According to r²SCAN, InPt5As (P4/mmm) (on the lattice of Pt5InSi) has a D(E) averaged from about 0.2 eV below to about 0.2 eV above E_F of 0.175 states/eV per atom.
At the GGA-PBE level, WS3 (Pm-3m) (remark: doubtful: it includes the strain energy of another functional's geometry) shows a relative energy E_rel (reference: P4/ncc structure) of 283.4 meV atom⁻¹.
At the MACE-MPA-0 (machine-learned potential) level, ordered Mg0.5Zn0.5O (Pm) (+1.5% shear strain between [001] and [010]) shows a strain energy of 0.337 meV atom⁻¹ and a tangential stress of 0.586 GPa.
At the GGA-PBE level, ordered Sn0.5Ge0.5 (Pmm2) (-2% uniaxial strain along [010]) shows a strain energy of 2.887 meV atom⁻¹ and a σ_uniaxial (tensile > 0) of -1.513 GPa.
According to GW (G0W0 from PBE), rutile SnO2 (+3% biaxial strain in the (001) plane, other dimensions held) has a theoretical min. direct gap of 1.794 eV. In experiments on unstrained SnO2 (P42/mnm), the band gap is 3.6 eV (300 K, optical).
At the MACE-MPA-0+D3(BJ) (machine-learned potential) level, ordered Sc0.5In0.5N (R-3m) shows a bulk elastic modulus of 182 GPa.
At the LDA level, RuSi2 (Fm-3m) shows a D(E) averaged from about 0.2 eV below to about 0.2 eV above E_F of 0.728 states/eV per atom and an average band velocity magnitude at E_F of 5.806 10⁵ m/s.
At the GGA-PBEsol level, VLi2Se2 (P-4m2) (spins ferromagnetic) shows a cell length a of 4.161 angstrom, a lattice constant c of 5.924 angstrom, a density of 3.606 g/cm3 and an avg. NN distance r_NN of 2.525 angstrom.
According to GGA-PBE, MnN (I-4m2) (-1.5% biaxial strain in the (001) plane) has a D(E) averaged from about 0.4 eV below to about 0.4 eV above E_F of 0.878 states/eV per atom, a largest on-site spin moment of 1.478 Bohr magnetons, a strain energy of 2.179 meV atom⁻¹ and a mean in-plane stress σ_∥ (positive = tensile) of -2.068 GPa. Experimentally, unstrained MnN (θ, tetragonally distorted rocksalt, I4/mmm) has an ordered moment of 3.3 μB (for Mn, 298 K, neutron powder diffraction).
According to r²SCAN, TiCo (Pm-3m) (remark: without LO-TO splitting) has a highest-frequency Γ mode without LO–TO splitting of 244 cm^-1.
At the GGA-PBEsol level, Au2GeS3 (Cc) (remark: doubtful: the gap is so narrow that the bands may be inverted) shows a hole conductivity effective mass (directional harmonic mean) of 0.307 m₀.
At the PBE0 level, TiSi7C8 (P3m1) shows a theoretical min. direct gap of 3.002 eV.
At the GGA-PBEsol level, ZnReTaMg (F-43m) shows a density of 12.09 g/cm3, an avg. NN distance r_NN of 2.731 angstrom, a cell length a of 6.307 angstrom and a ⟨d⟩ from the Mg site to its 8 NNs of 2.731 angstrom.
At the GGA-PBEsol level, MgS (P63mc) (-3% biaxial strain in the (0001) plane) shows an average volume per atom of 22 Å^3/atom. Experiment gives unstrained MgS (Fm-3m) a volume of 17.61 Å³/atom (diffraction).
At the GGA-PBEsol level, Au2Na2SeTe (P4mm) (remark: doubtful: it includes the strain energy of another functional's geometry) shows a formation energy per atom of -0.4 eV per atom.
According to PET-OMat-S (machine-learned potential), NiK2O2 (I4/mmm) has an average volume per atom of 21 Å^3/atom. Measurements on it find a volume of 20.06 Å³/atom (diffraction).